{"compound": "Li2SbNbO6", "space_group": "R3", "method": "revPBE", "remark": "doubtful: it includes the strain energy of another functional's geometry", "energy of formation [eV/atom]": -1.96}
{"compound": "Hg2SSe", "space_group": "R-3m", "method": "PBEsol", "density of states within about 0.2 eV of the Fermi level [states/eV per atom]": 0.511, "mean Fermi velocity [10⁵ m/s]": 5.136}
{"compound": "TiS2", "space_group": "P-3m1, no. 164", "method": "LDA", "remark": "doubtful: it includes the strain energy of another functional's geometry", "energy of formation [eV/atom]": -1.48, "lab value": "formation enthalpy = -407 kJ/mol (powder, thermochemical tables of Kubaschewski et al.)"}
{"compound": "Hf2ZrNbS8", "space_group": "P-3m1", "system": "-1% biaxial strain in the (0001) plane", "method": "PBE+D3(BJ)", "strain normal to the (0001) plane [%]": 0.335}
{"compound": "CdSiCS", "space_group": "P3m1, no. 156", "system": "[0001] axis strained uniaxially by -1%", "method": "r2SCAN", "mean electron mass [m_e]": 0.32}
{"compound": "MnCo4Ni3", "space_group": "P-4m2", "system": "+2% uniaxial strain along [001], other dimensions held", "method": "MACE-MPA-0 (machine-learned potential)", "energy relative to the unstrained cell [meV/atom]": 3.736, "uniaxial stress, positive in tension [GPa]": 5.304}
{"compound": "GeSb2S4", "space_group": "R3m, no. 160", "system": "in the GeSb2Se4 lattice", "method": "LDA", "remark": "doubtful", "density of states within about 0.2 eV of the Fermi level [states/eV per atom]": 0.117}
{"compound": "Sr2ZrHfO6", "space_group": "P4/mmm", "system": "on the lattice of Sr2ZrTiO6", "method": "HSE06", "theoretical band gap [eV]": 5.11}
{"compound": "delta3-MoN", "system": "[0001] axis strained uniaxially by +1.5%", "method": "PBEsol", "density of states within about 0.4 eV of the Fermi level [states/eV per atom]": 0.423, "energy relative to the unstrained cell [meV/atom]": 4.564, "uniaxial stress, positive in tension [GPa]": 9.438}
{"compound": "rock-salt InTe", "system": "under 2 GPa", "method": "PBEsol", "remark": "without LO-TO splitting", "top optical phonon [cm-1]": 101}
{"compound": "SrPbTi2O6", "space_group": "P4/mmm, no. 123", "system": "under biaxial strain of +0.5% in the (001) plane", "method": "r2SCAN", "strain normal to the (001) plane [%]": -0.349}
{"compound": "Pt3Zn3Al2", "space_group": "R3m, no. 160", "method": "RPBE", "volume [Å³/atom]": 17.0}